Calculated properties

1. InN, +0.75% equibiaxial strain in (0001): DFT (r2SCAN) mean atomic volume 15.8 Å³ per atom; vs experiment: unstrained InN (P63mc): volume = 15.39 Å³/atom (diffraction)
2. SrCu2O2 (I41/amd): MACE-MPA-0 (machine-learned potential) formation energy per atom -1.48 eV atom⁻¹